DFT results

Compound  Symmetry  Case  Functional  Remark  Result  experimental value
Pt3NiGe2Si2  Pm  +2.4% biaxial strain in the (001) plane  GGA-PBEsol  -  computed band gap 0.00 eV  -
GaAs  P63/mmc  -  GGA-PBEsol  -  formation energy -0.02 eV/atom  GaAs (F-43m): formation enthalpy = -17.7 kcal/mol (298 K)
TiSi2O6  C222  +2.4% biaxial strain in the (100) plane  DFT-LDA  -  longest distance from O to its first shell of neighbours 1.804 Å; strain normal to the (100) plane -2.523 %  -
Cu  Fm-3m  -  r2SCAN meta-GGA  -  bulk modulus 161 GPa  bulk modulus = 140 GPa (cold-drawn)
V2Ni  Fm-3m  -  MEAM (force field)  -  volume 15.8 Å³/atom  -
BaSrHf2O6  Fm-3m  -  MACE-MPA-0 (machine-learned potential)  -  formation energy -3.52 eV/atom  -
PBr3  P63  -  r2SCAN+D3(BJ)  -  lattice constant a 6.648 Å; lattice constant c 6.975 Å; density 3.368 g/cm³; mean distance to the nearest neighbour 2.237 Å; shortest distance from Br to its first shell of neighbours 2.237 Å; longest distance from Br to its first shell of neighbours 2.237 Å  PBr3 (Pnma): density = 3.47 g/cm³ (from unit cell)
K2CrO4  Cmcm  -  GGA-PBEsol  -  volume 17.7 Å³/atom  K2CrO4 (Pnma): volume = 16.84 Å³/atom (diffraction)
In2Ga3P5  R3m  -  SevenNet-l3i5 (machine-learned potential)  -  formation energy -0.31 eV/atom  -
GeSnS2Se2  -  two-dimensional structure, +2.4% uniaxial strain along a shortest lattice vector  r2SCAN meta-GGA  -  lattice constant a 3.727 Å; lattice constant b 6.258 Å; mean distance to the nearest neighbour 2.497 Å; height between the outermost atoms 3.092 Å; shortest distance from S to its first shell of neighbours 2.393 Å; longest distance from S to its first shell of neighbours 2.592 Å  -
B3 BeTe  -  -  GGA-PBE  doubtful  shear modulus (Hill average) 38.27 GPa; Young's modulus (Hill average) 105.1 GPa  -
TiFeO3  R3c  +1.5% biaxial strain in the (0001) plane  DFT-LDA  -  computed band gap 0.00 eV  -
FeOCl  P2/c  -1.5% uniaxial strain along [100]  rVV10  -  magnetic moment 0.00 μB/atom  -
MgZrH6  R-3m  -  PET-OMAD-S (machine-learned potential)  -  shear modulus (Hill average) 58.77 GPa; Young's modulus (Hill average) 146.2 GPa; elastic constant C11 205.6 GPa; elastic constant C12 73.23 GPa; elastic constant C13 44.14 GPa; elastic constant C33 143.4 GPa  -
Sb2SeTe2  -  two-dimensional structure, +3% biaxial strain in its plane  GGA-PBEsol  doubtful  electron affinity 4.60 eV  -
ZrS2  Pca21  -  MACE-MPA-0 (machine-learned potential)  -  volume 20.2 Å³/atom  -
TaNbO5  P1  -  GGA-PBEsol  -  hole mass (harmonic mean over directions) 2.034 m_e  -
PtNiCu3  R3m  +2% biaxial strain in the (0001) plane  DFT-LDA  -  computed band gap 0.00 eV  -
NbNiGe2Si2  C2  -  GGA-PBEsol  -  mean distance from the Nb site to its 10 nearest neighbours 2.703 Å  -
Zn3PBi  Pmm2  +1.6% biaxial strain in the (001) plane  WC  doubtful  energy relative to the unstrained cell 0.883 meV/atom  -
rhombohedral KNbO3  R3m  -  CHGNet 0.3.0 (machine-learned potential)  -  volume 13.7 Å³/atom  KNbO3 (P4mm): volume = 12.98 Å³/atom (diffraction)
Fe2CoCu  Pmmm  -  MACE-MPA-0 (machine-learned potential)  -  shear modulus (Hill average) 39.03 GPa; Young's modulus (Hill average) 107.7 GPa; Poisson's ratio (Hill average) 0.380; longitudinal speed of sound in a polycrystal 4.924 km/s; transverse speed of sound in a polycrystal 2.167 km/s; elastic Debye temperature 320.9 K  -
Ca3ZnO4  P4/mmm  -  SevenNet-l3i5 (machine-learned potential)  -  shear modulus (Hill average) 67.70 GPa; Young's modulus (Hill average) 168.3 GPa; elastic constant C11 195.1 GPa; elastic constant C12 60.71 GPa; elastic constant C13 66.09 GPa; elastic constant C33 207.8 GPa  -
MgZnO2  R-3m  -  GGA-PBE  doubtful: it includes the strain energy of another functional's geometry  energy relative to the C2/m order 2.828 meV/atom  -